CdZnSeTe (Pmm2), -0.8% biaxial strain in the (100) plane
functional: B3LYP
calculated E_g (direct): 1.708 eV

Cd₂AsCl (No. 187)
functional: rev-vdW-DF2
DOS within ~0.2 eV of E_F: 0.291 states/eV per atom
average Fermi velocity: 3.905 10⁵ m/s

cubic SrHfO₃
functional: r2SCAN meta-GGA
lowest zone-center optical phonon frequency (negative if imaginary): 43.84 cm⁻¹

CoMnAs₂ (No. 31), at 8 GPa
functional: DFT (PBE)
DOS within ~0.2 eV of E_F: 0.765 states/eV per atom
spin polarization P close to the Fermi level: -65.07 %
maximum atom-resolved spin moment: 1.175 μB

VMnFe4 (P-6m2)
functional: DFT (PBE)
remark: doubtful
calculated band-gap energy: 0.00 eV

In₃Ga₂AlN₆ (No. 156)
functional: PET-MAD-S 1.6+D3(BJ) (machine-learned potential)
volume per atom: 13.2 A^3/atom

Zr₃O (No. 167)
functional: r2SCAN meta-GGA
volume per atom: 18.0 A^3/atom
experiment: volume = 17.83 Å³/atom (diffraction)

Mg₂SnGeO₆ (No. 146)
functional: DFT-LDA
ΔE_f: -2.52 eV atom⁻¹

NiAg₄ (No. 12)
functional: EAM (force field)
Debye temperature derived from elastic moduli: 251.8 K

Sn₂Ge₂SeS₂Te (No. 6), Pm order with 44% unlike pairs
functional: DFT (PBEsol)
volume per atom: 24.1 A^3/atom

KY₂AgO₄ (No. 12), -2.4% biaxial strain in the (010) plane, other dimensions held
functional: HSE06@PBE
calculated E_g (direct): 4.339 eV

Ca2BiTaO6 (P4/mmm)
functional: MACE-MPA-0 (machine-learned potential)
volume per atom: 15.2 A^3/atom